First-principles data

KF (Fm-3m) | MACE-MPA-0 (machine-learned potential) | average volume per atom: 19.9 Å^3/atom; vs experiment: volume = 19.11 Å³/atom (diffraction)
tetragonal BaCaTi₂O₆ (P4/mmm), uniaxially strained by +0.8% along [110] | r²SCAN | unit-cell edge length a: 3.943 Å | unit-cell edge length c: 7.832 Å | density: 5.034 g cm⁻³ | ⟨dNN⟩: 2.107 Å | shortest Ba–neighbor distance in the first coordination shell: 2.775 Å | distance from Ba to its farthest first-shell neighbor: 2.855 Å